Calculated properties

| compound | space group | case | theory | remark | highest-frequency Γ mode without LO–TO splitting [cm^-1] | experiment |
|---|---|---|---|---|---|---|
| 4H-germanium | - | under biaxial strain of +1.5% in the (0001) plane | GFN1-xTB (tight binding) | without LO-TO splitting | 215 | unstrained Ge (diamond, Fd-3m): highest zone-centre phonon 300.7 cm⁻¹ (single crystal, 298 K, Raman scattering) |
| ordered MoSe1.5Te0.5 | P3m1 | +2.4% equibiaxial strain in (0001), other strain components zero | PBE+D3(BJ) | without LO-TO splitting | 334 | - |
| K2Ca2AsBi | P4mm | - | DFT-PBE | without LO-TO splitting | 198 | - |
| nickel bismuth bromide (Ni2BiBr) | P-4m2 | - | DFT-PBEsol | without LO-TO splitting | 242 | - |
| Mn2CoNi | P4/mmm | - | DFT-PBE | without LO-TO splitting | 283 | - |
| ordered Si0.5Ge0.5 | P3m1 | under biaxial strain of +1% in the (0001) plane | MACE-MPA-0 (machine-learned potential) | without LO-TO splitting | 398 | Si0.5Ge0.5 (diamond-type random alloy, Fd-3m): highest zone-centre phonon 490 cm⁻¹ (film, 300 K, Raman scattering) |
| tantalum platinum silicide (TaPtSi) | F-43m | lattice parameters set to TaNiSi values | DFT-PBEsol | without LO-TO splitting | 354 | - |
| MnCoB2 | Pmn21 | - | MACE-MPA-0 (machine-learned potential) | without LO-TO splitting | 703 | - |